Calculated properties

Formula & Space group & Case & measured & Method & Remark & Result \\
\hline
Ga₄B₃Sb₇ & R3m & - & - & DFT (PBEsol) & - & formation energy 0.25 eV/atom \\
CuSbSe₂ & R3̄m & - & CuSbSe2 (Pnma): highest zone-centre phonon = 223.1 cm⁻¹ (film, far-infrared FTIR) & DFT (PBEsol) & without LO-TO splitting & highest zone-center phonon 168 cm-1 \\
MnTlCs₂H₆ & Fm3̄m & - & - & revPBE & - & density of states within about 0.2 eV of the Fermi level 0.249 states/eV per atom; spin polarisation near the Fermi level 5.66 %; largest spin moment on one atom 2.737 μB \\
CrSi₂ & P6₄22 & +2.4% [0001] uniaxial strain & unstrained CrSi2 (P6422): volume = 12.02 Å³/atom (diffraction) & DFT (PBE) & - & volume 12.0 Å³/atom \\
Cs3CoBr5 & I4/mcm & - & - & DFT (r2SCAN) & - & formation energy -1.74 eV/atom \\
rock-salt HgTe & Fm-3m & - & HgTe (F-43m): volume = 33.50 Å³/atom (diffraction) & DFT (PBEsol) & - & volume 27.0 Å³/atom \\
anti-NiAs-type NbN & - & initial symmetry P63/mmc & NbN (ε, hexagonal, P63/mmc): formation enthalpy = -236.6 kJ/mol & DFT (r2SCAN) & - & formation energy -1.31 eV/atom \\
PdAg & P3m1 & under biaxial strain of +2.4% in the (112̄0) plane, other dimensions fixed & - & AM05 & - & calculated band gap 0.00 eV \\
SiC & Pmma & at 4 GPa & - & r²SCAN+D4 & - & density of states within about 0.2 eV of the Fermi level 0.176 states/eV per atom; mean Fermi velocity 8.991 10⁵ m/s \\
Ni₃RuSi₄ & R3 & - & - & DFT (PBE) & - & volume 11.9 Å³/atom \\
VTa₂N₃ & P6̄ & under biaxial strain of -1.5% in the (0001) plane & - & DFT (PBEsol) & - & volume 10.3 Å³/atom \\
Al₂RhRu & P4/mmm & -2% [110] uniaxial strain & - & DFT (PBE) & without LO-TO splitting & highest zone-center phonon 371 cm-1 \\
Al₄PSb₂As & Pmm2 & - & - & B3LYP & - & calculated smallest direct gap 1.932 eV \\
B₂NP & Pmm2 & at a pressure of 1.5 GPa & - & rev-vdW-DF2 & - & calculated band gap 1.26 eV \\
CdNa₂Se₂O₆ & R3̄m & - & - & MACE-MPA-0 (machine-learned potential) & - & volume 15.5 Å³/atom \\
Ag₃V₉O₁₆ & P4̄m2 & - & - & DFT (r2SCAN) & - & magnetic moment 0.57 μB/atom \\